At the PBEsol level, ordered Cd0.25Zn0.75S0.75Se0.25 (space group P3m1) shows a formation energy of -0.7 eV per atom.
According to PBEsol, CCrN3Ti3 (space group Cm) (-3% uniaxial strain along [001], other dimensions held) has a DOS within ~0.2 eV of EF of 0.266 states/eV per atom, an electron spin polarization in an energy window around EF of -46.67 %, a largest atomic spin magnetic moment of 1.464 μB, an E_strain of 15.03 meV per atom and a tension-positive uniaxial stress of -18.13 GPa.
At the GFN1-xTB (tight binding) level, Bi4GeTe7 (space group P-3m1) (-1.5% uniaxial strain along [0001]) shows a mean atomic volume of 29 Å³/atom.
At the r2SCAN level, Nb2O8TaV (space group Cmm2) (-1% biaxial strain in the (001) plane) shows a net magnetization of 0.3 Bohr magnetons per atom.
At the PBE level, NbAg (space group P4/nmm) shows a mean atomic volume of 18 Å³/atom.
At the LAK level, Rh (at 9 GPa) shows a DOS within ~0.2 eV of EF of 1.284 states/eV per atom and a ⟨vF⟩ of 6.201 10⁵ m/s.
According to PET-MAD-S 1.6 (machine-learned potential), Cu2InAlO4 (space group C2/m) has a mean atomic volume of 12 Å³/atom.
According to revPBE+U, MnS (space group R-3m) (+1.6% uniaxial strain along [0001], other dimensions held) has a largest atomic spin magnetic moment of 4.526 μB. In the lab, unstrained MnS (α, Fm-3m) shows an ordered moment of 5 μB (for Mn, 4.2 K).
According to PBEsol, Fe2ScTa (space group Fm-3m) (on the lattice of TiTaFe2) has a ⟨vF⟩ of 2.757 10⁵ m/s, a GH of 105.3 GPa, a Young's modulus E in the Hill approximation of 276.4 GPa, a C11 of 441.0 GPa, a C12 of 149.1 GPa and a C44 of 84.40 GPa.
At the PBE level, ordered Na0.25Cs0.75H (space group Pmmm) (remark: without LO-TO splitting) shows a highest-frequency Γ mode without LO–TO splitting of 765 cm^-1.
At the MS2 level, ordered Ga0.75Al0.25As (space group Pmm2) (+2% biaxial strain in the (100) plane, other dimensions held) shows a hole effective mass (harmonic mean over directions) of 0.138 m_0.
At the PBEsol level, O3Sc2 (space group R-3) shows an energy difference ΔE with respect to the Pna21 phase of -3.81 meV per atom.
At the GW (G0W0@PBE) level, rock-salt CaSe (space group Fm-3m) (+0.75% uniaxial strain along [110]) shows a calculated energy gap of 3.7 eV. When unstrained CaSe (NaCl type, Fm-3m) is measured, the band gap is 3.85 eV (single crystal, 2 K, indirect, X conduction band to Γ valence band).
According to PBEsol, Cl3RbV (space group P6_3/mmc) (+2.25% biaxial strain in the (0001) plane, other dimensions held) has a net magnetization of 0.6 Bohr magnetons per atom.
At the PBEsol level, CeC3O6H3 (space group R3m) (-1% biaxial strain in the (0001) plane) shows an a-axis lattice constant of 10.54 angstrom, a cell length c of 4.086 angstrom, a volumetric mass density of 3.485 g cm⁻³, an average nearest-neighbour interatomic distance of 1.286 angstrom, a shortest C–neighbor distance in the first coordination shell of 1.112 angstrom and a maximum first-shell C–neighbour separation r_max of 1.112 angstrom. Experimentally, unstrained CeC3O6H3 (R3m) has a = 10.706, c = 4.12 Å (296 K, diffraction).
At the r2SCAN level, ordered CdS0.5Se0.5 (space group Cm) (Cm order with 44% unlike pairs) shows an a-axis lattice constant of 15.69 angstrom, a unit-cell parameter b of 4.255 angstrom, a cell length c of 10.12 angstrom, a volumetric mass density of 5.135 g cm⁻³, an average nearest-neighbour interatomic distance of 2.584 angstrom and a conventional-cell β of 105.3 °.